formula & symmetry & case & theory & remark & result & experiment \\
\hline
C$_6$H$_6$ClN & P2$_1$/m & - & r²SCANh & - & calculated direct gap E$_g$,dir 4.741 eV & - \\
Au$_5$Mn & Pmmn & - & BEEF-vdW & - & DOS near E$_F$ (about ±0.4 eV) 0.378 states/eV per atom; degree of spin polarisation around E$_F$ -31.83 %; largest on-site spin moment 4.021 μB & - \\
Hg$_4$S$_2$SeTe & P3m1 & - & LDA & doubtful: it includes the strain energy of another functional's geometry & formation energy -0.18 eV per atom & - \\
Cs$_2$HgRb$_2$Sb$_2$ & R$\bar{3}$m & +2% biaxial strain in the (0001) plane, other dimensions held & HSE06 & - & mean distance to the closest neighbouring atom 3.378 Å; shortest Sb–X distance (X in the first shell) 2.676 Å; longest Sb bond length in the first coordination shell 2.676 Å & - \\
In$_6$PSb$_5$ & Pmmm & - & HSE06 & doubtful: it includes the strain energy of another functional's geometry & formation energy 0.16 eV per atom & - \\
ReAgF6 & R-3 & - & PBEsol & - & magnetic moment 0.25 Bohr magnetons per atom & - \\
Ba$_2$O$_6$TaTi & Fm$\bar{3}$m & at 4.5 GPa & r2SCAN & - & DOS near E$_F$ (about ±0.2 eV) 0.215 states/eV per atom & - \\
C5RuSe5 & C2/c & at 8 GPa & rVV10 & - & volume 18.4 Å³/atom & - \\
S$_3$V & P$\bar{1}$ & - & r²SCAN+D3(BJ) & - & magnetic moment 0.00 Bohr magnetons per atom & - \\
SrCaCu4O4 & I-4m2 & +2.25% shear strain between [100] and [001] & LDA & doubtful: the cells may differ in a second way, such as a distortion that only some of them made, so their differences needn't come from the stated change & hole effective mass m$_h$* harmonically averaged over directions 0.691 m_0 & - \\
MgLa3O & Pm-3m & +2% uniaxial strain along [001], other dimensions held & HSE06 & - & DOS near E$_F$ (about ±0.2 eV) 0.566 states/eV per atom & - \\
AsIn$_4$N$_2$Sb & Pmm2 & - & PBEsol & - & unit cell dimension a 3.836 Å; b 8.026 Å; c 5.794 Å; density ρ 6.368 g/cm3; mean distance to the closest neighbouring atom 2.344 Å & - \\
AlB2-type B$_2$Nb & - & +4.5% shear strain between [11-20] and [0001] & r2SCAN & - & DOS near E$_F$ (about ±0.2 eV) 0.333 states/eV per atom; average Fermi velocity 8.358 10⁵ m/s; E$_{strained}$ − E$_{unstrained}$ 13.40 meV/atom; shearing stress 10.26 GPa & - \\
LiRhSbYb & F$\bar{4}$3m & - & r2SCAN & - & volume 18.1 Å³/atom & - \\
AuPb$_2$Pt & Pmma & - & PET-OMAD-S (machine-learned potential) & - & elastic Debye temperature θ$_D$ 129.4 K & - \\
Ca4Pd3Zn & Pmm2 & - & r2SCAN & - & formation energy -0.60 eV per atom & - \\
Cl$_2$ILi & P6$_3$/mmc & at 2 GPa & LDA & - & volume 23.3 Å³/atom & - \\
AlBa$_2$NbO$_6$ & Fm$\bar{3}$m & +2% biaxial strain in the (111) plane & LAK & doubtful: the result may have an error that comes from the set-up or the analysis & electron effective mass 1.18 m_0 & - \\
PSbTi$_2$ & P6$_3$/mmc & -2% uniaxial strain along [11-20] & LAK & - & calculated VBM–CBM gap 0.00 eV & - \\
inverse trirutile O$_6$V$_2$W & - & - & PBEsol & - & volume 10.2 Å³/atom & volume = 10.54 Å³/atom (diffraction) \\
La$_2$NbO$_6$Sr & R$\bar{3}$ & - & PBEsol+DMFT & - & largest persistent d-electron local moment in the paramagnet 0.720 μB; maximum instantaneous local moment of a d shell 1.449 μB & - \\
O$_8$Zr$_5$ & R$\bar{3}$m & - & LDA & - & calculated VBM–CBM gap 0.00 eV & - \\
As$_7$In$_8$Sb & P$\bar{4}$m2 & +3.6% biaxial strain in the (001) plane, other dimensions held & HSE12 & - & calculated VBM–CBM gap 0.00 eV & - \\
Al$_4$InPSb$_4$ & R3m & - & r2SCAN & doubtful: the gap is so narrow that the bands may be crossed or inverted & calculated direct gap E$_g$,dir 0.089 eV & - \\